1. CsMn2NS (space group I4mm): r2SCAN+rVV10 calculated bandgap energy 0.7 eV
2. NaLu2OF5 (space group P1): HSE06 calculated bandgap energy 7.2 eV
3. TlScZrS6 (space group C2/m): r2SCAN+rVV10 average volume per atom 22 Å3/atom
4. Co2Ir3La (space group P6/mmm): PBE calculated density 13.87 g/cm3, formation energy ΔEcp relative to the most competing phases 65 meV atom⁻¹, cohesive energy per atom 6.34 eV/atom, electronic density of states at the Fermi level N(EF) 1.43 per eV per atom
5. lithium metaplumbate (space group Immm): r2SCAN total magnetic moment per atom 0.0 μ_B/atom
6. CuP2S6Tl (space group R3): DD-r2SCANH with spin-orbit coupling energy by which the lowest direct gap exceeds the band gap with the DD-r2SCANH functional 0.00 eV
7. InRb2Tl2 (space group P1): r2SCAN+rVV10 formation energy -0.2 eV/atom
8. strontium dihydroxide (space group Pnma): r2SCAN+rVV10 formation energy -2.0 eV/atom [measured: formation enthalpy -959 kJ/mol (298 K)]
9. VMoO5 (space group P4/n): r2SCAN+U largest local moment 0.37 μB, spontaneous magnetization 0.00 T, energy change from FM to the most stable non-FM ordering -29 meV per magnetic atom [measured: ordered moment 0.41 μB (for V, 2 K, neutron powder diffraction)]
10. Ni19O21 (space group Immm): r2SCAN+U (remark: the magnetic order is undecided) largest local moment 1.76 μB, spontaneous magnetization 0.00 T, abs((N_↑ − N_↓)/(N_↑ + N_↓)) at EF 72 %, energy change from FM to the most stable non-FM ordering -52 meV per magnetic atom
11. beta-manganese(IV) oxide (space group P4_2/mnm): r2SCAN+U magnetisation with non-collinear order allowed 0.00 T, resultant moment per magnetic site with spin orientations relaxed 0.00 μB
12. lutetium oxide chloride (space group P-3m1): r2SCAN+rVV10 average volume per atom 18 Å3/atom
13. Au3CsS2 (space group P-3m1): r2SCAN+rVV10 K0 18 GPa
14. C4FeSc3 (space group Immm): r2SCAN total magnetic moment per atom 0.1 μ_B/atom
15. Br2S3V4 (space group P-3m1): r2SCAN+rVV10 total magnetic moment per atom 0.0 μ_B/atom
16. RbCu2O2F (space group I41md): a test of r2SCAN's magnetic order (no splitting calculated) HSE06 mean altermagnetic band splitting 0.000 eV